Calculated properties

compound & symmetry & system & experiment & functional & remark & result \\
\hline
Rb$_{2}$P$_{2}$S$_{6}$ & Immm & - & - & TASK & - & computed band gap E$_{g}$ 2.62 eV \\
Ti$_{3}$Sn$_{2}$O$_{10}$ & Cmm2 & - & - & r²SCAN & - & volume 11.1 A^3/atom \\
Nb$_{8}$Tc & I4/mmm & (210)-oriented surface & - & r²SCAN & - & WF 3.93 eV \\
Li$_{2}$SiS$_{3}$ & Cmc2$_{1}$ & - & - & HSE06+D3 & - & magnetic moment per atom 0.00 μB/atom \\
Ca3Ga3TaSi2O14 & P321 & - & - & G0W0 with spin-orbit coupling & - & computed band gap E$_{g}$ 6.81 eV \\
Ti$_{3}$N$_{2}$ & Immm & - & - & r²SCAN & - & K$_{0}$ 215 GPa \\
Zr$_{5}$C$_{4}$ & R$\bar{3}$m & - & - & r²SCAN & - & intermediate principal plasma energy normalized to the largest 1; solar absorptance of a flat surface 51 %; light transmittance τ$_{v}$ of a layer of thickness 10 nm under daylight illumination 32 %; localized surface plasmon resonance quality factor −ε$_{1}$/ε$_{2}$ at 633 nm 0.00; reflectivity at 633 nm 47 %; polarization contrast in reflectance at 633 nm 10 points \\
C14 Laves phase TiCr$_{2}$ & - & - & bulk modulus = 159 GPa (C14) & r²SCAN & - & K$_{0}$ 211 GPa \\
AgGaAl$_{2}$As$_{2}$Te$_{2}$ & P$\bar{4}$m2 & - & - & HSE06 & - & computed minimum direct band gap 1.51 eV; computed E$_{gap}$ with SO coupling 1.37 eV; volumetric mass density 4.96 g/cm³; energy relative to competing phases 34 meV atom⁻¹ \\
CrAu$_{4}$ & I4/m & - & ordered moment = 3.2 μB (Au4X structure, for Cr, literature magnetic measurement) & r²SCAN & - & max. atomic moment 3.78 μB; net magnetization 0.00 T; spin polarization ratio at the Fermi energy (absolute value) 0.00 %; energy of the lowest non-ferromagnetic order relative to the ferromagnetic state -98 meV per magnetic atom \\
columbite-type NiV$_{2}$O$_{6}$ & - & - & - & r2SCAN+U with independent particles and r2SCAN+U's gap & - & variation of the optical absorption onset with polarisation 0.01 eV; electronic contribution to the relative permittivity at the independent-particle level 8.06; α(589 nm) 0.00 per μm; theoretical maximum solar cell efficiency for a film 50 nm thick 11.6 % \\
TaRuSi & Ima2 & - & - & Meep, on r2SCAN & - & wire-grid polarizer extinction ratio at 365 nm 39.0 dB; wire grid polarizer transmission (365 nm) 64 % \\
NiUSe3 & Pnma & - & - & r²SCAN & - & K$_{0}$ 66 GPa \\
CdInAsS & R3m & compare: mixture & - & RPBE & - & volume calculated with the RPBE functional 28.97 A^3/atom; ΔE$_{f}$ (RPBE) -0.421 eV per atom \\
Y$_{4}$In$_{4}$O$_{11}$ & P1 & - & - & DD-r2SCANH with spin-orbit coupling & - & computed band gap E$_{g}$ 2.92 eV \\
Nb$_{2}$GeC MAX phase & - & - & - & r²SCAN & - & magnetic moment per atom 0.00 μB/atom \\
K$_{2}$NaAs & P6$_{3}$/mmc & gap: G0W0, wavelength: 589, thickness: 500 & - & r2SCAN with spin-orbit coupling, by independent particles and with the shift to G0W0's gap, at long wavelengths & - & independent-particle refractive index with SOC in the long-wavelength limit 2.43; independent-particle birefringence in the long-wavelength limit including SOC 0.034 \\
Mg$_{2}$Zr & I4/mmm & - & - & r²SCAN & - & magnetic moment per atom 0.00 μB/atom \\
LuAgTe2 & P3m1 & - & - & r2SCANh & - & low-frequency dielectric constant 14.4 \\
Co$_{7}$ZnN$_{2}$ & Fm$\bar{3}$m & - & - & r²SCAN & - & K$_{0}$ 224 GPa \\
CaAs$_{2}$P & P$\bar{1}$ & temperature: 300 & - & Boltzmann equation in r2SCAN+rVV10 & without scattering by electrons & mean phonon thermal conductivity κ$_{ph}$ at room temperature calculated using r2SCAN with van der Waals corrections 3.13 W m⁻¹ K⁻¹; smallest eigenvalue of the κ$_{L}$ tensor at room temperature (r2SCAN-BTE) 2.10 W m⁻¹ K⁻¹; lattice thermal conductivity anisotropy ratio κ$_{max}$/κ$_{min}$ at room temperature (BTE, r2SCAN) 2.27 \\
Li$_{2}$MgF$_{4}$ & P4$_{1}$22 & temperature: 300 & - & HSE06 & - & lattice thermal cond. κ$_{latt}$ ∥ c (T = 300 K, HSE06, Boltzmann eq.) 3.99 W m⁻¹ K⁻¹ \\
LiBiSiO$_{4}$ & Pnma & - & - & r2SCAN with independent particles and HSE06's gap & - & reciprocal dispersive power 29.0; variation of the optical absorption onset with polarisation 0.04 eV; electronic contribution to the relative permittivity at the independent-particle level 3.81; theoretical maximum solar cell efficiency for a film 500 nm thick 0.0 %; α(589 nm) 0.00 per μm \\
Nb$_{3}$Si$_{2}$ & P4/mbm & - & - & r2SCAN, from the optical spectrum & - & free-carrier plasma frequency ω$_{p}$ 4.07 eV \\
SrGa$_{5}$ & P6/mmm & - & - & r²SCAN & - & relative width of the superconducting gap distribution on the Fermi surface (r2SCAN functional) 19 %; clean-limit coherence length (r2SCAN) 55 nm; London magnetic penetration depth of the defect-free crystal from r2SCAN 43 nm; twice the first moment of the Eliashberg function α²F(ω) in r2SCAN 151 meV²; logarithmic moment ω$_{log}$ of the Eliashberg spectral function at the r2SCAN level 8.1 meV \\
Hf$_{2}$Ti$_{2}$N$_{3}$ & C2/m & - & - & r²SCAN & - & formation energy per atom -1.77 eV per atom \\
Gd$_{5}$Te$_{7}$ & P$\bar{1}$ & (1$\bar{1}$0)-oriented surface & - & r²SCAN & - & surface energy σ 0.45 J m-2 \\
GeAs4Se4 & P-3m1 & - & - & r2SCAN+D4 & - & formation energy per atom -0.07 eV per atom \\
CuCdAuSiTe4 & I-4 & - & - & r2SCAN+rVV10 & - & K$_{0}$ 56 GPa \\
Ba$_{3}$Co(CN)$_{3}$ & P6$_{3}$/m & - & - & derived from AMSET without the carriers' screening of phonons (r2SCAN's bands fitted to HSE06's, with spin-orbit coupling), and from the phonons' Boltzmann equation (r2SCAN) & - & figure of merit zT at 600 K and optimal hole doping, with κ$_{l}$ scaled from its 300 K value 0.203 \\
Cu2HgSnTeS3 & Cm & - & - & r²SCAN & - & volumetric mass density 5.95 g/cm³; energy relative to competing phases 70 meV atom⁻¹; atomisation energy per atom 3.14 eV per atom; electronic density of states at the Fermi level N(E$_{F}$) 0.01 per eV per atom \\
ZrS3 & P21/m & - & formation enthalpy = -619.8 kJ/mol (powder, assessed value from Chemical Thermodynamics of Zirconium) & r2SCAN+rVV10 & - & formation energy per atom -1.44 eV per atom \\